Calculations on monoclinic ordered W0.5Mo0.5Si2 (C2/m, no. 12) with MACE-MPA-0 (machine-learned potential) yield a volume of 13.5 Å³ per atom.
With GGA-PBE, we obtain for Ag2Tl2AsCl (Pmn21) a volume of 29.1 Å³ per atom.
With GGA-PBEsol, we obtain for monoclinic AlInO3 (C2/m, no. 12) a volume of 11.8 Å³ per atom.
With MACE-MPA-0 (machine-learned potential), we obtain for orthorhombic GeNiPdSi (Pmm2, no. 25) a volume of 13.8 Å³ per atom.
Calculations on TaMo2 (Cmcm) with GGA-PBEsol yield a volume of 16.0 Å³ per atom.
Calculations on trigonal Cd3S2Se (P3m1, no. 156) with PET-MAD-S 1.6 (machine-learned potential) yield a volume of 26.5 Å³ per atom.
Calculations on monoclinic GeHf2O8Si (Pm, no. 6) with vdW-DF2 yield a volume of 11.4 Å³ per atom.
Calculations on hexagonal ordered Hf0.25Zr0.75 (P6_3/mmc, no. 194) with PET-MAD-S 1.6 (machine-learned potential) yield a volume of 23.4 Å³ per atom.
Calculations on tetragonal yttrium nickel borocarbide (I4/mmm, no. 139) with PET-MAD-S 1.6 (machine-learned potential) yield a volume of 10.8 Å³ per atom.
With SevenNet-0 (machine-learned potential), we obtain for hexagonal PbTi3 (P6_3/mmc, no. 194) a volume of 18.8 Å³ per atom.
Calculations on Sc4InN5 (C2/m) with GGA-PBEsol yield a volume of 11.5 Å³ per atom.
With LDA, we obtain for α-PbO2-type titanium dioxide a volume of 9.9 Å³ per atom. When TiO2 (P42/mnm) is measured, the volume is 10.39 Å³/atom (300 K, diffraction).